Simulation summary

At the PET-OMat-S (machine-learned potential) level, tetragonal K2CaCdBi2 (P-4m2) shows a volume of 38 Å³/atom.

According to HSE, orthorhombic Ga3AlAs2Sb2 (Pmm2) has a volume of 26 Å³/atom.

At the HSE06+D3(BJ) level, 1T-NbSe2 (P-3m1) (under 4 GPa) shows a volume of 19 Å³/atom. In the lab, NbSe2 (P-6m2) at ambient pressure shows a volume of 22.24 Å³/atom (diffraction).

At the GGA-PBEsol level, MgScRuCu (F-43m) shows a volume of 15 Å³/atom.

According to PET-OMat-S (machine-learned potential), tetragonal NbTiGe (I4/mmm) has a volume of 17 Å³/atom.

According to r²SCAN, tetragonal Li2BaAsP (I4mm) has a volume of 21 Å³/atom.

At the PET-OMAD-S (machine-learned potential) level, Ba3SnS4 (Pmm2) shows a volume of 30 Å³/atom.

At the HSE level, hexagonal Ta3Te4 (P63/m) shows a volume of 26 Å³/atom.